* CaHfS3 (calcium hafnium sulfide) in P3m1, No. 156: PBEsol (remark: without LO-TO splitting) ω_max(Γ) 367 cm^-1
* Pt4SeS7, sheet: PBEsol (remark: doubtful) ionisation energy 6.3 eV
* PtRu2GaAl2 in Cmmm, No. 65, pressure: 5 GPa: PBE a 4.209 Å, lattice parameter b 12.59 Å, c 3.082 Å, ρ_calc 10.59 g cm⁻³, mean nearest-neighbour (NN) spacing 2.571 Å, shortest center-to-vertex distance in the Ga coordination polyhedron 2.558 Å
* ZrHfO4 in Pmmn: r2SCAN (remark: doubtful) direction-averaged hole mass mh (harmonic mean) 1.569 m_0
* TiSSe in P3m1, No. 156, with the lattice vectors of ZrSSe: PBE+D3(BJ) calculated minimum direct band gap 0.260 eV
* ordered Ta0.6Nb0.4C in R-3m, No. 166, +0.5% (0001) biaxial strain: PBE average volume per atom 11 Å^3/atom
* TaGeSi in Fdd2, +0.5% uniaxial strain along [100]: PET-OMat-S (machine-learned potential) average volume per atom 16 Å^3/atom
* Li4RhH4 in I4/m, No. 87: PBEsol a 6.255 Å, ρ_calc 2.808 g cm⁻³, mean nearest-neighbour (NN) spacing 1.812 Å; vs measured: a = 6.338, c = 4.113 Å (diffraction), density = 2.707 g/cm³ (tetragonal, single crystal, single-crystal X-ray diffraction)